DFT results

compound, space group, method, mean atomic volume [Å^3/atom], measured
BaCdO6Ti2, R3, r²SCANh, 12.1, -
B5CY, P4mm, DFT (PBEsol), 9.4, -
La4Sb3, I4/mmm, DFT (PBEsol), 32.9, La4Sb3 (I-43d): volume = 32.08 Å³/atom (diffraction)
CuAu-type BiNa, -, vdW-DF-cx, 28.2, -
B2KO6P, Pna2_1, r²SCAN+rVV10, 13.0, -
O4PmTa, P2/c, r2SCAN meta-GGA, 13.0, -
GeHgTe5, I-4, r²SCAN+rVV10, 32.6, -
B5NaO9Sr, P1, r²SCAN+rVV10, 12.4, -
BCaMg4, P-3m1, DFT (PBEsol), 21.0, -
PrPd2H2, P6/mmm, r2SCAN meta-GGA, 13.7, -
BrZr, R-3m, vdW-DF3-opt2, 24.7, volume = 24.86 Å³/atom (diffraction)
SnZr3, Fm-3m, DFT (PBE), 22.3, SnZr3 (Pm-3n): volume = 22.31 Å³/atom (diffraction)
PtSbY, P6_3mc, r2SCAN meta-GGA, 22.5, PtSbY (F-43m): volume = 23.05 Å³/atom (diffraction)
KNb2S4, Pmm2, r2SCAN meta-GGA, 22.7, -
CsLiPb2, R-3m, r2SCAN meta-GGA, 37.4, -
Na2O2, P-6m2, r²SCAN+rVV10, 12.1, Na2O2 (P-62m): volume = 12.40 Å³/atom (diffraction)